First-principles data

Formula  Symmetry  Theory  Remark  Result  expt.
EuMn2Si2  I4/mmm  r2SCAN meta-GGA  -  D_calc 5.89 g/cm3; energy relative to competing phases -61 meV atom⁻¹; cohesive energy 4.14 eV/atom; density of states at the Fermi level 0.47 per eV per atom  -
MnTi3N4  I4/mmm  r2SCAN meta-GGA  -  E_form -1.60 eV/atom  -
cadmium antimonide (CdSb)  Fm3̄m  r2SCAN+rVV10  -  net magnetic moment μ 0.00 μB/atom  -
Ag₄BeF₄  F4̄3m  HSE06 hybrid DFT  -  calculated energy band gap 2.87 eV  -
La₂Zn₇  Cmcm  DFT (PBE)  -  net magnetic moment μ 0.00 μB/atom  -
RbVHSe  P4/mmm  r2SCAN+rVV10  -  calculated smallest direct gap 1.04 eV  -
sodium hexafluorobismuthate (NaBiF₆)  R3̄  DFT (PBE)  -  bulk modulus B 5 GPa  -
ThCr2Si2-type LaCo₂P₂  -  r2SCAN meta-GGA  the magnetic order is undecided  maximum on-site magnetic moment 0.70 Bohr magnetons; saturation magnetic polarisation Js 0.00 T; abs((N_↑ − N_↓)/(N_↑ + N_↓)) at EF 0.0 %; min(E_non-FM) − EFM -0.5 meV per magnetic atom  ordered moment = 0.4 μB (tetragonal, for Co), saturation moment per atom = 0.156 μB (tetragonal, magnetic measurement)
K₂ZrGe₂O₇  C2/c  r2SCAN meta-GGA  -  net magnetic moment μ 0.00 μB/atom  -
KAgBi2O4  C2/m  r2SCAN meta-GGA  -  volume 19.8 Å³/atom  -
CuAl  P2₁3  r2SCAN meta-GGA  -  volume 13.3 Å³/atom  CuAl (C2/m): volume = 14.03 Å³/atom (diffraction)
KFeRuF₇  Imma  r2SCAN meta-GGA  -  E_form -2.42 eV/atom  -
Rb₃Ca₂Br₇  I4/mmm  r2SCAN+rVV10  -  D_calc 3.36 g/cm3; energy relative to competing phases 35 meV atom⁻¹; cohesive energy 3.59 eV/atom  -
Gd₂Ni₃B₃C₂  P4/nmm  r2SCAN meta-GGA  the magnetic order is undecided  maximum on-site magnetic moment 6.94 Bohr magnetons; saturation magnetic polarisation Js 1.46 T; abs((N_↑ − N_↓)/(N_↑ + N_↓)) at EF 7 %; min(E_non-FM) − EFM 2 meV per magnetic atom  -
Rb₂Ba₂V₃F₁₂  P3̄  r2SCAN+rVV10  -  net magnetic moment μ 0.00 μB/atom  -
Fe2V4O13  P4/m  r2SCAN+U  -  maximum on-site magnetic moment 3.66 Bohr magnetons; saturation magnetic polarisation Js 0.00 T; min(E_non-FM) − EFM -192 meV per magnetic atom  -
lithium disilicate (Li₂Si₂O₅)  Ccc2  G0W0 with the Bethe-Salpeter equation (from r2SCAN)  estimated for the indirect exciton, with the direct one at 7.91 eV  calculated optical gap E_opt from G_0W_0 plus the Bethe-Salpeter equation 7.79 eV  -
NaMnF4  R-3  DFT (PBE)  -  net magnetic moment μ 0.67 μB/atom  -
FeTiO3  R3c  r2SCAN+rVV10  -  net magnetic moment μ 0.00 μB/atom  -
(As4S4)2(SCl2)  P1  r2SCAN+D4  -  E_form -0.15 eV/atom  -
CoOs₃Ir₆  P4/nmm  r2SCAN meta-GGA  -  volume 13.9 Å³/atom  -
Ba₂CrTcO₆  P6₃mc  r2SCAN+U  -  net magnetic moment μ 0.10 μB/atom  -
lithium metasilicate (Li₂SiO₃)  C2/c  r2SCAN meta-GGA  -  volume 7.3 Å³/atom  Li2SiO3 (Cmc21): volume = 9.84 Å³/atom (diffraction)
KLiMnO₂  C2/m  PBEsol+DMFT at 600 K, paramagnetic  -  largest DMFT instantaneous on-site magnetic moment (z component) 4.79 Bohr magnetons; largest long-lived local moment along one axis in paramagnetic DMFT 4.8 Bohr magnetons; DMFT band gap in the paramagnetic phase 3.2 eV  -